First-principles data

## Sn2S3Se, sheet
DFT-HSE06 results
calculated smallest direct gap: 1.927 eV

## La2Si2O7 (P21/m)
DFT-PBEsol results
volume: 15 Å³ per atom
expt.: La2Si2O7 (P-1): volume = 13.17 Å³/atom (diffraction)

## orthorhombic Nb$_8$C$_5$N (Cmmm), under biaxial strain of -1.5% in the (010) plane
DFT (LDA) results
lattice constant a: 6.109 Å
lattice constant b: 8.850 Å
lattice constant c: 6.114 Å
density: 8.212 g/cm³
mean distance to the nearest neighbour: 2.128 Å
shortest distance from N to its first shell of neighbours: 2.099 Å

## orthorhombic lead zirconium hafnium oxide (Pb$_2$ZrHfO$_6$) (Pmm2), under biaxial strain of -2% in the (001) plane
MACE-MPA-0 (machine-learned potential) results
energy relative to the unstrained cell: 7.138 meV/atom
mean in-plane stress, positive in tension: -3.524 GPa

## trigonal Cd$_2$SSe (P3m1)
PET-OMat-S (machine-learned potential) results
volume: 28 Å³ per atom

## monoclinic Al$_7$Ga$_2$P$_3$As$_6$ (Cm), -1.5% [100] uniaxial strain
PET-OMAD-S (machine-learned potential) results
volume: 22 Å³ per atom

## tetragonal lead tin titanium oxide (Pb$_2$SnTiO$_6$) (P4/mmm)
PBE0 results
calculated smallest direct gap: 4.252 eV

## Y$_2$Te$_2$Se, nanosheet
LDA (VWN) results
calculated smallest direct gap: 1.405 eV

## trigonal HfZr$_2$CN$_2$ (P3m1)
PET-OMAD-S (machine-learned potential) results
formation energy: -1.7 eV per atom

## cubic Ru-Co-Ag-Al compound RuCoAgAl (F$\bar{4}$3m)
DFT-PBEsol results
density of states within about 0.2 eV of the Fermi level: 1.061 states/eV per atom
mean Fermi velocity: 2.539 10⁵ m/s
spin polarisation near the Fermi level: -54.96 %
largest spin moment on one atom: 1.286 μB

## tetragonal CdSbAlS$_4$ (I$\bar{4}$)
PET-OMAD-S (machine-learned potential) results
volume: 25 Å³ per atom

## WVB2 (Pmm2)
DFT-PBE results
formation energy: -0.1 eV per atom

## trigonal Al$_4$Te$_2$SeS (P3m1)
MACE-MPA-0+D3(BJ) (machine-learned potential) results
volume: 26 Å³ per atom

## cubic WO$_3$, +3% [111] uniaxial strain
GW (G₀W₀@PBE) results
calculated smallest direct gap: 1.872 eV
expt.: unstrained WO3 (P21/c): smallest direct gap = 3.5 eV (direct optical gap, photoelectrochemical)

## monoclinic ZrGeO$_4$ (P2$_1$/m)
DFT-PBEsol results
volume: 11 Å³ per atom
expt.: ZrGeO4 (I41/a): volume = 10.41 Å³/atom (diffraction)

## rhombohedral titanium tin sulfide (TiSn$_3$S$_8$) (R$\bar{3}$m)
DFT-PBE results
bulk modulus: 38 GPa